DFT results

PBEsol gives C3Hf2Mo [P3m1] a bulk modulus of 189 GPa.

r2SCAN gives Cd4Mo [Im-3m] a density of states within about 0.2 eV of the Fermi level of 0.682 states/eV per atom, a spin polarisation near the Fermi level of -28.02 % and a largest spin moment on one atom of 2.665 μB.

PBEsol gives Nb2PdSi2 [Immm] (uniaxial strain ε = +0.75% along [100]) (remark: without LO-TO splitting) a highest zone-center phonon frequency of 491 cm-1.

PBEsol predicts that ordered Mg0.4Hg0.2Zn0.4Te [R3m] (remark: doubtful) has a mean electronic relative permittivity of 8.514 and a long-wavelength refractive index (mean over directions) of 2.918.

r²SCAN+D3(BJ) gives CdGa2O4 [Fd-3m] (at the lattice parameters of CdIn2O4) a static dielectric constant of 25.4.

r²SCAN+D3(BJ) predicts that CdMg2Se2Te [Cmc21] (remark: doubtful: it includes the strain energy of another functional's geometry) has a formation energy of -1.10 eV/atom.

PBEsol gives CGeV2 [P63/mmc] (pressurized to 9 GPa) a phonon-limited resistivity at 300 K of 20.2 μΩ cm. Experimentally, CGeV2 (P63/mmc) at ambient pressure has a resistivity of 36 μΩ cm (300 K).

DD-r²SCANH predicts that CaCdMg2O4 [Cmmm] has a calculated band gap of 5.17 eV.

PBEsol gives CuNiPdSn2 [P3m1] a lowest optical phonon at the zone centre (negative if imaginary) of 82.10 cm⁻¹.

r2SCAN predicts that ω-Fe [P6/mmm] has a volume of 12.3 Å³/atom. Experimentally, Fe (Im-3m) has a volume of 11.64 Å³/atom (10 K, diffraction).

PBEsol gives CoNiTe2O2 [P4mm] (-1.2% biaxial strain in the (001) plane) a strain normal to the (001) plane of 1.537 %.

PBEsol gives Ta3NbNi2 [Fmm2] a density of states within about 0.4 eV of the Fermi level of 0.947 states/eV per atom, a shear modulus (Hill average) of 83.35 GPa, a Young's modulus (Hill average) of 222.8 GPa, a highest zone-centre vibration of the computed cell of 339.7 cm⁻¹, an energy of mixing from Ta2Ni and Nb2Ni in the I4/mcm structure of 0.570 meV/atom and a Poisson's ratio (Hill average) of 0.337.